At the PBEsol+U level, Fr2MoCuI6 (Fm-3m) (remark: not the ground state) shows a volume per atom of 36 Å^3/atom.
According to GGA-PBEsol, LiAuTe (P6_3mc) has a volume per atom of 22 Å^3/atom.
According to GFN1-xTB (tight binding), SnC7Si4 (P1) has a volume per atom of 13 Å^3/atom.
At the GGA-PBEsol level, Co3Al (Fm-3m) shows a volume per atom of 11 Å^3/atom.
According to GGA-PBEsol, C40 chromium disilicide (P6_222) (-2.4% [0001] uniaxial strain) has a volume per atom of 11 Å^3/atom. In experiments on unstrained CrSi2 (P6422), the volume is 12.02 Å³/atom (diffraction).
According to rVV10, Zr3S2Se4 (R3) has a volume per atom of 25 Å^3/atom.
According to revPBE0, HgZn3STe3 (P3m1) ((10-10) plane strained biaxially by +0.8%) has a volume per atom of 29 Å^3/atom.
At the GGA-PBEsol level, La3Y3Zn3AlIn2 (Imm2) shows a volume per atom of 25 Å^3/atom.
According to r²SCAN, Cs3F2I (P-3m1) has a volume per atom of 35 Å^3/atom.
According to PET-OMat-S+D3(BJ) (machine-learned potential), zirconia (C2/m) has a volume per atom of 15 Å^3/atom. Experimentally, ZrO2 (P21/c) has a volume of 11.72 Å³/atom (diffraction).
At the OFR2 level, OsP4 (C2221) shows a volume per atom of 16 Å^3/atom.
According to HSE, W2CuNi (P4/mmm) has a volume per atom of 13 Å^3/atom.
At the HSE level, Ac2SeSTe (P3m1) shows a volume per atom of 35 Å^3/atom.
At the HSE level, InGa5NP4As (R3) shows a volume per atom of 20 Å^3/atom.
According to optB88-vdW, Ba4Pt2ZnCuSb4 (Imm2) has a volume per atom of 30 Å^3/atom.
According to PET-OMAD-S (machine-learned potential), InAlSb2 (R3m) (+0.8% [11-20] uniaxial strain) has a volume per atom of 32 Å^3/atom.
According to PET-OMat-S (machine-learned potential), MgHgTe2 (Pmn2_1) (under 1 GPa pressure) has a volume per atom of 35 Å^3/atom.
According to PET-OMat-S (machine-learned potential), MgPtPd2 (P4/mmm) has a volume per atom of 16 Å^3/atom.
At the SevenNet-l3i5 (machine-learned potential) level, Y3Ru2In (P4/mmm) shows a volume per atom of 23 Å^3/atom.
At the TM level, TaCo3Al2 (P4/mmm) shows a volume per atom of 12 Å^3/atom.
According to WC, KAuC2 (P4_2/mmc) ((001) plane strained biaxially by +1.2%) has a volume per atom of 25 Å^3/atom.
At the GGA-PBEsol level, V5Ru (Cmmm) shows a volume per atom of 13 Å^3/atom.
According to HSE, YSc3In2N6 (P3m1) ((10-10) plane strained biaxially by +3%) has a volume per atom of 13 Å^3/atom.
At the r2SCAN+SOC level, ScPb (Cmcm) shows a volume per atom of 25 Å^3/atom.
At the r²SCAN level, AgSeO4 (P-1) shows a volume per atom of 15 Å^3/atom.
According to r²SCAN, KMgAuSe2 (P2/c) has a volume per atom of 28 Å^3/atom.
According to r²SCAN, NbAu2 (P6/mmm) (at 12 GPa) has a volume per atom of 16 Å^3/atom. In the lab, NbAu2 (P6/mmm) at ambient pressure shows a volume of 16.89 Å³/atom (diffraction).
According to MS-B86bl, ZrMn2 (I4/mmm) has a volume per atom of 14 Å^3/atom.
At the MACE-MPA-0 (machine-learned potential) level, CsLiTe (P-6m2) shows a volume per atom of 38 Å^3/atom.
According to HSE, SrSbH (P2_1/m) has a volume per atom of 26 Å^3/atom.
According to r2SCAN-L, ScNbMoGa (P4mm) ((110) plane strained biaxially by +1%) has a volume per atom of 18 Å^3/atom.
At the OFR2 level, Ta5Pd2 (I4/mmm) ((001) plane strained biaxially by +2.4%) shows a volume per atom of 17 Å^3/atom.